First-principles data

Task: estimate the r2SCAN+D3(BJ) result for I_Se in rhombohedral PtSSe in R-3m, no. 166 (1 of 8 replaced) (remark: doubtful).
Answer: c lattice constant 32.08 Å

Q: What does M06-SX give for In4NPAs2 in Pmm2?
A: The calculated VBM–CBM gap is 0.00 eV.

Q: What does r2SCAN meta-GGA give for neutral V_Na in rhombohedral NaMoCl6 in R-3, no. 148 (relative to the pure elements, supercell of 32 atoms)?
A: The formation energy E_f is 3.48 eV.

Task: estimate the MACE-MPA-0 (machine-learned potential) result for neutral N_i in trigonal K3ZrNb2O9 in P-3m1, no. 164 (relative to the pure elements, supercell of 30 atoms).
Answer: formation energy E_f 1.57 eV

Task: estimate the optB88-vdW result for tetragonal TaMoN in P4/nmm, no. 129.
Answer: density of electronic states g(E) within roughly 0.4 eV on either side of the Fermi level 0.292 states/eV per atom

Task: estimate the r2SCAN meta-GGA result for HfZrNb2Si2 in I4mm.
Answer: lattice constant a 3.820 Å and c lattice constant 14.73 Å

Task: estimate the PET-MAD-S 1.6 (machine-learned potential) result for trigonal Fr2KI3 in P-3m1, no. 164.
Answer: elastic constant C44 7.75 GPa, Hill-averaged Poisson ratio 0.273, longitudinal wave velocity of the polycrystalline aggregate 1.942 km/s, S-wave velocity of the polycrystalline material 1.085 km/s and Debye temperature (elastic) 94.26 K

Task: estimate the r2SCAN meta-GGA result for a neutral Mg vacancy in Mg2Ir2Si in P4/mbm (40-atom cell, from the pure elements).
Answer: formation energy E_f 1.58 eV

Q: What does DFT (PBEsol) give for monoclinic Pd2Au3Sn2(100) in C2/m, no. 12 (4.6 Å thick)?
A: The work function φ is 4.63 eV.

Task: estimate the HSE06 hybrid DFT result for Cs_Rb in triclinic RbICl in P-1, no. 2 (1 of 10 replaced).
Answer: calculated largest Eg near the Fermi energy 3.017 eV and calculated energy separation between the highest filled and lowest empty states 3.017 eV

Task: estimate the GW (G₀W₀@r2SCAN) result for monoclinic Co4AsP3S4 in Cm, no. 8 (remark: doubtful).
Answer: calculated VBM–CBM gap 1.09 eV

Q: What does N12 give for orthorhombic LaAuInGa2 in Imm2, no. 44?
A: The average volume per atom is 21.6 A^3/atom.

Task: estimate the MACE-MPA-0 (machine-learned potential) result for orthorhombic CrCo3Rh5 in Imm2, no. 44.
Answer: compression modulus 229 GPa

Task: estimate the DFT (PBEsol) result for the (100) surface of FeHgO in C2/m (4.3 Å film).
Answer: magnetization M 1.00 μB per atom

Task: estimate the PET-OMAD-S (machine-learned potential) result for Ag2ClI in I-42d.
Answer: elastic constant C44 6.73 GPa, frequency of the highest optical mode at Γ in the computed cell 186.3 cm-1, Hill-averaged Poisson ratio 0.446, longitudinal wave velocity of the polycrystalline aggregate 2.736 km/s, S-wave velocity of the polycrystalline material 0.856 km/s and Debye temperature (elastic) 94.00 K

Q: What does HSE06 hybrid DFT give for neutral V_Mo in tetragonal MoCo2Al in P4/mmm, no. 123 (relative to the pure elements, supercell of 32 atoms) (remark: doubtful: it includes the strain energy of another functional's geometry)?
A: The formation energy E_f is 4.03 eV.

Q: What does N12 give for neutral Ge_i in tetragonal LaCoIrGe2 in I-4m2, no. 119 (relative to the pure elements, supercell of 25 atoms) (remark: doubtful: it includes the strain energy of another functional's geometry)?
A: The formation energy E_f is 2.27 eV.

Q: What does HSE06 hybrid DFT give for the (100) surface of Sc2SnO2 in I4/mmm (7.1 Å film) (remark: doubtful: it includes the strain energy of another functional's geometry)?
A: The surface energy σ is 0.80 J/m2.

Q: What does SevenNet-0 (machine-learned potential) give for Au_Cu (next to 5 In and 9 Ni) in trigonal Ni5Cu3In4 in P3m1, no. 156 (1 of 9 replaced)?
A: The substitutional energy is 0.05 eV.

Task: estimate the r2SCAN+rVV10 result for Zr_Ti (site 1 of 2) in rhombohedral SrTi4O8 in R-3m, no. 166 (1 of 8 replaced).
Answer: substitutional energy -0.19 eV

Task: estimate the PET-MAD-S 1.6 (machine-learned potential) result for RbLiPdF6 in P312.
Answer: ΔHf -2.32 eV atom⁻¹

Q: What does r2SCAN+D3(BJ) give for CaMgCu in P4/nmm?
A: The ΔHf is -0.06 eV atom⁻¹.

Q: What does DFT (PBEsol) give for SrMgAg in Pnma?
A: The density of electronic states g(E) within roughly 0.4 eV on either side of the Fermi level is 0.573 states/eV per atom.

Q: What does DFT (PBEsol) give for tetragonal Y2Ni2O5 in P42/m, no. 84?
A: The elastic constant C44 is 50.83 GPa, the frequency of the highest optical mode at Γ in the computed cell is 634.8 cm-1, the Hill-averaged Poisson ratio is 0.319, the longitudinal wave velocity of the polycrystalline aggregate is 6.569 km/s, the S-wave velocity of the polycrystalline material is 3.385 km/s and the Debye temperature (elastic) is 504.7 K.

Q: What does PET-OMat-S (machine-learned potential) give for monoclinic Au2HgSiSSe3 in Cm, no. 8 (remark: doubtful: it relaxed to a cell whose proportions differ from the given one's by over 8%)?
A: The ΔHf is -0.19 eV atom⁻¹.

Task: estimate the HISS result for tetragonal Pt2Cu3 in P42/m, no. 84.
Answer: density of electronic states g(E) within roughly 0.4 eV on either side of the Fermi level 0.315 states/eV per atom

Task: estimate the HSE06 hybrid DFT result for Zn_Al (15-fold site) in trigonal Nb3CrAl2C2 in P3m1, no. 156 (1 of 8 replaced).
Answer: density of electronic states g(E) within roughly 0.4 eV on either side of the Fermi level 0.305 states/eV per atom

Task: estimate the rev-vdW-DF2 result for monoclinic SrCa5S6(010) in C2/m, no. 12 (18.1 Å thick) (remark: doubtful: it includes the strain energy of another functional's geometry).
Answer: surface energy σ 1.14 J/m2

Task: estimate the MACE-MPA-0 (machine-learned potential) result for neutral V_Ta (next to 3 C and 3 N) in trigonal TaNbCN in P3m1, no. 156 (relative to the pure elements, supercell of 48 atoms).
Answer: formation energy E_f 2.83 eV

Task: estimate the DFT (PBEsol) result for baddeleyite-type titanium(IV) oxide.
Answer: average volume per atom 9.6 A^3/atom
In the lab, it shows a volume of 8.68 Å³/atom (diffraction).

Task: estimate the r2SCAN meta-GGA result for neutral Ru_Nb in tetragonal NbMnRu2 in P4/mmm, no. 123 (supercell of 32 atoms).
Answer: average outward breathing displacement of the defect's nearest neighbours 0.014 Å and maximum host-atom displacement 0.053 Å

Task: estimate the BEEF-vdW result for Zn_Ag in tetragonal Ag4SSe in P4mm, no. 99 (1 of 16 replaced).
Answer: substitutional energy 0.64 eV